DFT results

Crystal & Space group & System & Functional & Remark & Calculated smallest direct gap [eV] & experimental value \\
\hline
rhombohedral CdZrF$_{6}$ (cadmium hexafluorozirconate) & R$\bar{3}$m & - & DFT-PBEsol & - & 4.375 & - \\
InF3 & Pm-3m & -1% biaxial strain in the (110) plane & HSE06@PBE & - & 6.472 & unstrained InF3 (R-3c): band gap = 8.2 eV \\
orthorhombic CdMgO$_{6}$Sn$_{2}$ & Pmn2$_{1}$ & +1.5% (001) biaxial strain & DFT-PBEsol & - & 1.388 & - \\
tetragonal KLaO$_{6}$Sn$_{2}$ & P4/mmm & at 7.5 gigapascals & HSE06@PBE & - & 3.926 & - \\
GeSiO4 & C2221 & +2.4% shear strain between [010] and [100] & DFT-PBEsol & - & 3.983 & - \\
cubic HfO$_{6}$Sr$_{2}$Zr & Fm$\bar{3}$m & - & DFT-PBE & - & 3.513 & - \\
Ag2H6O10SSe & P1, #1 & lattice fixed to that of Na2H6SeSO10 & PBE0@PBE & - & 4.379 & - \\
rhombohedral BiLuO$_{6}$Sc$_{2}$ & R32 & - & DFT-PBE & - & 1.758 & - \\
trigonal Cl$_{6}$Cs$_{2}$CuSc & P$\bar{3}$m1 & at the lattice parameters of Cs$_{2}$CuAlCl$_{6}$ & DFT-PBEsol & - & 1.736 & - \\
orthorhombic Br$_{3}$CsCu$_{2}$ & Cmcm & -1.2% (001) biaxial strain & PBE0+D4 & - & 4.069 & unstrained Br3CsCu2 (Cmcm): optical gap = 3.89 eV (powder, photoluminescence excitation peak at room temperature) \\
monoclinic MoS$_{2}$Se$_{6}$W$_{3}$ & Pm & - & PBE+D3(BJ) & - & 1.100 & - \\
tetragonal HfO$_{6}$Pb$_{2}$Ti & P4mm & +0.8% (110) biaxial strain & DFT-PBE & - & 2.779 & - \\
trigonal MgPbSe$_{2}$ & P3m1 & at the lattice parameters of PbCdSe$_{2}$ & HSE06@PBE & - & 2.477 & - \\
trigonal ordered Na$_{0.75}$Li$_{0.25}$S & P$\bar{3}$m1 & +1.2% (0001) biaxial strain & GW (G0W0@PBE) & - & 2.991 & - \\
cubic perovskite barium titanium oxide & - & under biaxial strain of +3% in the (001) plane, other dimensions fixed & DFT-PBEsol & - & 1.721 & unstrained BaTiO3 (Pm-3m): band gap = 3.41 eV (thermal gap from high-temperature equilibrium conductivity (above 600 C), conductivity minimum vs PO2) \\
cubic zirconium oxysulfide & - & +1.5% uniaxial deformation along [111] & DFT (LDA) & - & 2.929 & - \\
tetragonal GaLa$_{2}$O$_{6}$Sc & P4/mmm & at 10 gigapascals & DFT-HSE06 & - & 4.357 & - \\
triclinic FeHO$_{2}$ & P$\bar{1}$ & at 6 gigapascals & LDA+U & - & 2.211 & - \\
M'-yttrium tantalate & P2/c & - & HSE03 & - & 5.775 & YTaO4 (C2/c): band gap = 5.0 eV (transmittance) \\
trigonal AlGa$_{4}$InN$_{6}$ & P3m1 & - & PBE0@PBE & - & 2.867 & - \\
monoclinic Al$_{2}$BN$_{4}$Sc & Cm & at the lattice parameters of GaAl$_{2}$BN$_{4}$ & optB88-vdW & - & 1.412 & - \\
monoclinic KSbSe$_{2}$ & P2/c & ε = +4.5% along [001], all other strain components zero & HSE06@PBE & - & 1.947 & - \\
rhombohedral ScAlO$_{3}$ (scandium aluminate) & R32 & - & DFT (LDA) & - & 4.416 & - \\
cubic BiO$_{6}$Pb$_{2}$Sc & Fm$\bar{3}$m & - & DFT-HSE06 & - & 3.244 & - \\
hexagonal boron nitride & - & -3% (0001) biaxial strain & optB88-vdW & - & 3.852 & BN (hexagonal (layered), P63/mmc): smallest direct gap = 6.42 eV (film, 300 K, photocurrent excitation spectroscopy) \\
trigonal S$_{4}$Se$_{2}$Sn$_{3}$ & P$\bar{3}$m1 & - & DFT-PBEsol & - & 0.845 & - \\
monoclinic ordered Mg$_{0.5}$Zn$_{0.5}$O & Pm & +2% (010) biaxial strain & HSE06@PBE & - & 3.271 & Mg0.5Zn0.5O (alloy, P63mc): band gap = 4.5 eV (film) \\
tetragonal AsGaInP & P$\bar{4}$m2 & - & PBE0@PBE & - & 1.830 & - \\
orthorhombic HfO$_{3}$SeZr & Pmm2 & - & DFT-PBE & doubtful: it relaxed to a cell whose proportions differ from the given one's by over 8% & 1.226 & - \\
KNaZn2F6 & Fm-3m & -3% uniaxial strain along [001] & HSE06@PBE & - & 5.821 & - \\
hexagonal lanthanum oxysulfide & P$\bar{3}$m1 & under biaxial strain of +2.4% in the (10$\bar{1}$0) plane, other dimensions fixed & rSCAN & - & 3.611 & - \\
InPO4 & Pnma & +2.4% uniaxial strain along [010] & PBE0@PBE & - & 5.651 & - \\